How well do first-principles methods describe C6H15Cl3CuN2O (Pna21)?

### Volume
| source | value | notes |
|---|---|---|
| rVV10 | 9.63 Å³/atom | calculated |
| CHGNet 0.3.0+D3(BJ) (machine-learned potential) | 9.14 Å³/atom | calculated |
| r2SCAN+D3(BJ) | 9.499 Å³/atom | calculated |
| experiment | 9.76 Å³/atom | 93 K, diffraction |